First-principles data

CoAuAl₃ (space group No. 156) by EAM (force field) => cell volume per atom 16.9 Å3/atom
Sc₂AlInO₆ (space group No. 8) by DFT-PBEsol => cell volume per atom 11.5 Å3/atom
ZrMoTe₈ (space group No. 89) by PET-OMat-S (machine-learned potential) => cell volume per atom 30.5 Å3/atom
Pd by DFT-PBE => cell volume per atom 15.3 Å3/atom; vs observed: volume = 14.75 Å³/atom (diffraction)
ZnCd3S4 (space group P-43m) by DFT (LDA) => cell volume per atom 22.6 Å3/atom
hexagonal La2O3 (space group P-3m1) by SevenNet-l3i5+D3(BJ) (machine-learned potential) => cell volume per atom 16.2 Å3/atom; vs observed: La2O3 (Ia-3): volume = 18.62 Å³/atom (diffraction)
Cd5STe4 (space group R3m) by DFT-PBE => cell volume per atom 34.3 Å3/atom
Cu₂InAlO₄ (space group No. 12) by MACE-MPA-0+D3(BJ) (machine-learned potential) => cell volume per atom 12.0 Å3/atom
w-BN (space group No. 186) by DFT-r2SCAN => cell volume per atom 5.9 Å3/atom; vs observed: BN (F-43m): volume = 5.91 Å³/atom (diffraction)
Ag2Ti3TeP6O24 (space group R3) by MACE-MPA-0 (machine-learned potential) => cell volume per atom 13.7 Å3/atom
Pb₄TeSSe₂ (space group No. 139) by PET-OMat-S (machine-learned potential) => cell volume per atom 30.7 Å3/atom
BAl₂P₂As (space group No. 44) by DFT-r2SCAN => cell volume per atom 18.1 Å3/atom
beta-Sn3N4 (space group P63/m) by DFT-PBEsol => cell volume per atom 16.6 Å3/atom
Hf₃TiSe₈ (space group No. 12) by PBE+D3(BJ) => cell volume per atom 23.4 Å3/atom
SiGe (space group P21) by MACE-MPA-0 (machine-learned potential) => cell volume per atom 19.7 Å3/atom
FeNiB₂ (space group No. 26) by PET-OMat-S (machine-learned potential) => cell volume per atom 7.9 Å3/atom